{"formula": "Cs2PdSe8", "sg": "I41/acd", "xc": "revTPSS", "volume [Å³ per atom]": 34.6}
{"formula": "D023 zirconium trialuminide", "xc": "optB88-vdW", "volume [Å³ per atom]": 17.5, "lab value": "volume = 17.34 Å³/atom (diffraction)"}